DFT results

H2 Mg7 O16 Si4 [No. 5] / HSE06 / calculated VBM–CBM gap: 6.43 eV
sulvanite Cu3NbS4 [P-43m] / MS2 / calculated VBM–CBM gap: 1.84 eV
BaMn2As2 [I4/mmm] / PBE+U / calculated VBM–CBM gap: 0.65 eV; vs experiment: band gap 0.86 eV (single crystal, infrared transmission)
hexagonal La2O2S [No. 164] / r2SCAN+D4 / calculated VBM–CBM gap: 3.40 eV
SrFe2As2 [I4/mmm] / r2SCANh / calculated VBM–CBM gap: 0.34 eV
Bi1 Ge1 Rb1 S4 [No. 14] / BEEF-vdW / calculated VBM–CBM gap: 2.13 eV; vs experiment: Bi1 Ge1 Rb1 S4 (monoclinic): band gap 2.23 eV
Er2CdS4 [Fd-3m] / optB86b-vdW (remark: 4f levels left out) / calculated VBM–CBM gap: 1.08 eV; vs experiment: band gap 1.8 eV (spinel)
double perovskite Ba2YTaO6 [No. 225] / r2SCANh / calculated VBM–CBM gap: 4.85 eV; vs experiment: band gap 4.6 eV (powder, diffuse reflectance)